formula, symmetry, system, method, remark, result, measured
Pb3Ge5, P3m1, -, PET-OMat-S (machine-learned potential), doubtful: it relaxed to a cell whose proportions differ from the given one's by over 8%, B_0 40 GPa, -
MnInRb2F6, P-3m1, -, PBE+U, -, atomic volume 20.8 A^3/atom, -
AlScLa2O6, C2/m, "(100) biaxial strain, ε = +1.5%", MACE-MPA-0 (machine-learned potential), -, atomic volume 12.5 A^3/atom, -
HfTiO4, I-4m2, "+2% uniaxial strain along [001], other dimensions held", PBE, -, theoretical E_gap 2.26 eV, "HfTiO4 (orthorhombic, Pbcn): optical gap = 3.42 eV (film, annealed, indirect allowed transition, XPS Hf:Ti 0.38:0.62, optical absorption)"
Zr3TaTi4Si8, Pmm2, -, MACE-MPA-0 (machine-learned potential), -, atomic volume 16.1 A^3/atom, -
Al3Ag, P-6m2, -, WC, without LO-TO splitting, maximum zone-center phonon frequency (no LO-TO splitting) 323 cm⁻¹, -
Zn3Cd4BeTe8, Pm, -, r2SCAN, doubtful: it includes the strain energy of another functional's geometry, formation energy -0.50 eV per atom, -
Hf3NbO8, C222, +0.8% uniaxial strain parallel to [100], PBEsol, -, D(E) averaged from about 0.4 eV below to about 0.4 eV above E_F 0.328 states/eV per atom; strain energy E_s 0.246 meV/atom; uniaxial stress (tension positive) 0.868 GPa, -
Al4Sb2AsP, P-42m, -, PBE, -, elastic constant C13 43.60 GPa; elastic constant C33 92.59 GPa; elastic constant C44 43.63 GPa; ν (Hill average) 0.257; Vickers hardness (empirical model) 5.252 GPa; longitudinal acoustic velocity (polycrystalline average) 5.393 km/s, -
Cr6CdGe, Pm-3, -, PBEsol, without LO-TO splitting, maximum zone-center phonon frequency (no LO-TO splitting) 303 cm⁻¹, -
Ta2LiNaO6, R32, -, PBEsol, -, formation energy -2.73 eV per atom, -
Pt2Y, Fd-3m, -, PBE, -, atomic volume 18.9 A^3/atom, volume = 18.12 Å³/atom (diffraction)
IrLaSi3, I4mm, -, LDA, -, D(E) averaged from about 0.2 eV below to about 0.2 eV above E_F 0.326 states/eV per atom, -
Al2RhRu3Ti2, P4/mmm, -, SCAN, doubtful: it includes the strain energy of another functional's geometry, formation energy -0.98 eV per atom, -
AuCoFe2, P4/mmm, -, EAM (force field), without LO-TO splitting, maximum zone-center phonon frequency (no LO-TO splitting) 260 cm⁻¹, -
Mo5RuN6, P-3m1, -, PBE, -, atomic volume 10.0 A^3/atom, -